DFT results

Q: What does GGA-PBE give for ordered Sc₀.₇₅In₀.₂₅N (C2/m, #12) (under 4.5 GPa)?
A: The mean atomic volume is 11.6 Å³/atom.

Q: What does GGA-PBEsol give for CoFe (Cmmm, #65) ([100] axis strained uniaxially by +3%)?
A: The longest Fe–neighbour distance in the first coordination sphere is 2.444 Å and the average Poisson strain is -1.122 %.

Measurements on unstrained Na4O4Sn (P-1) find a volume of 15.05 Å³/atom (293 K, diffraction).
Q: What does PET-MAD-S 1.6+D3(BJ) (machine-learned potential) give for Na₄O₄Sn (P1̄, #2) ([001] axis strained uniaxially by +2%)?
A: The mean atomic volume is 14.6 Å³/atom.

When CSi (4H, P63mc) is measured, the hole mass is 1 m_e (300 K).
Task: estimate the GGA-PBE result for 15R-CSi (R3m, #160).
Answer: harmonic mean of the directional hole effective masses 0.610 m_e

Experiment gives Cl6W (R-3) a volume of 25.50 Å³/atom (diffraction).
Task: estimate the LDA result for Cl₆W (Im3̄m, #229).
Answer: mean atomic volume 31.2 Å³/atom

In experiments on unstrained O2Si (P3221), the volume is 12.56 Å³/atom (diffraction).
Q: What does non-SCC DFTB (tight binding) give for O₂Si (Ama2, #40) (biaxial ε∥ = +1%, (100) plane)?
A: The mean atomic volume is 14.4 Å³/atom.

Task: estimate the PBE+D3(BJ) result for In₃Na₅O₄ (I4/mmm, #139) (remark: doubtful: it includes the strain energy of another functional's geometry).
Answer: heat of formation -0.96 eV/atom

Task: estimate the GGA-PBE result for antiperovskite CdCNi3 (Pm-3m) (remark: without LO-TO splitting).
Answer: top zone-centre optical mode 507 cm-1

Q: What does PET-OMat-S (machine-learned potential) give for Al₅Rh₄Ru (P4/m, #83)?
A: The mean atomic volume is 13.5 Å³/atom.

Q: What does rev-vdW-DF2 give for AuI₆LiTa (R3, #146)?
A: The mass density is 6.348 g/cm^3, the average nearest-neighbor distance is 2.748 Å, the a-axis length is 7.246 Å, the unit-cell parameter c is 19.78 Å and the mean first-shell distance at the I site is 2.839 Å.

Task: estimate the LDA result for ordered InSe₀.₅S₀.₅ (P6̄m2, #187).
Answer: calculated minimum vertical band gap 0.211 eV

Task: estimate the EAM (force field) result for PtNi6Al (P4/mmm).
Answer: polycrystalline shear modulus in the Voigt-Reuss-Hill approximation 58.33 GPa, aggregate Young's modulus Y (VRH) 156.1 GPa, elastic tensor component C11 206.6 GPa, elastic tensor component C12 141.8 GPa, elastic tensor component C13 136.8 GPa and elastic tensor component C33 199.8 GPa